First-principles data

In the lab, ZrO2 (P21/c) shows a volume of 11.73 Å³/atom (298 K, diffraction). SevenNet-0+D3(BJ) (machine-learned potential) predicts that anatase-type ZrO<sub>2</sub> has a V/N of 15 Å^3/atom. r²SCAN gives Hf1 S1 Si1 (No. 129) an isotropic shear modulus μ (Hill approximation) of 98.36 GPa, a Young's modulus (Voigt–Reuss–Hill average) of 239.3 GPa, an elastic stiffness constant C<sub>11</sub> of 271.2 GPa, an elastic stiffness constant C<sub>12</sub> of 81.03 GPa, an elastic stiffness constant C<sub>13</sub> of 81.66 GPa and an elastic stiffness constant C<sub>33</sub> of 236.5 GPa. PBE gives Fe3 Sn2 V3 (No. 187) (under uniaxial strain of +3% in the [0001] direction) a V/N of 15 Å^3/atom. PBEsol predicts that a sheet of S4 Sn1 Zr1 (in-plane uniaxial ε = +0.8%, ⊥ shortest lattice translation) has a lowest optical phonon frequency at Γ (imaginary shown as negative) of 28.27 cm^-1. PBEsol gives V2CSi (R-3m) (+0.75% biaxial strain in the (0001) plane) an ε<sub>zz</sub> (z normal to the (0001) plane) of -0.579 %. Measurements on unstrained ZnS (10-layer polytype, P63mc) find a volume of 19.76 Å³/atom (diffraction). Stillinger-Weber (force field) predicts that 10H-ZnS (-1.6% isotropic strain within the (0001) plane) has a V/N of 19 Å^3/atom. r²SCAN predicts that Al1 N6 Sc4 Y1 (No. 12) has a calculated minimum direct energy gap of 1.052 eV. LDA predicts that Ge2 O8 Sn1 Zr1 (No. 25) has a calculated band gap E<sub>g</sub> of 0.7 eV. In the lab, Fe (Im-3m) shows a Poisson's ratio of 0.293 (293 K, soft), a longitudinal speed of sound of 5.85 km/s (plate (bulk) velocity), a transverse speed of sound of 3.2 km/s (isotropic average) and a Debye temperature of 453 K (calorimetric, heat capacity Debye fit). PBE predicts that Fe (No. 225) (remark: doubtful) has an elastic stiffness constant C<sub>44</sub> of 241.9 GPa, a Voigt-Reuss-Hill Poisson ratio ν<sub>VRH</sub> of 0.249, a polycrystalline longitudinal sound velocity of 7.571 km/s, a transverse sound velocity v<sub>t</sub> of the polycrystalline aggregate of 4.379 km/s and a Debye characteristic temperature from elastic data of 664.2 K. As measured, unstrained SnSe2 (CdI2 type (C6), P-3m1) has a band gap of 1.0 eV (indirect). GW (G0W0 from PBE) predicts that CdI2-type SnSe<sub>2</sub> (under uniaxial strain of +2% in the [1-100] direction) has a calculated band gap E<sub>g</sub> of 0.6 eV. PBE predicts that Cl1 Cu2 Li2 N1 (No. 71) (+1.5% isotropic strain within the (010) plane) has a calculated band gap E<sub>g</sub> of 1.8 eV. r²SCAN gives Hf1 S8 Sn2 V1 (No. 12) a total magnetic moment per atom of 0.1 μB per atom.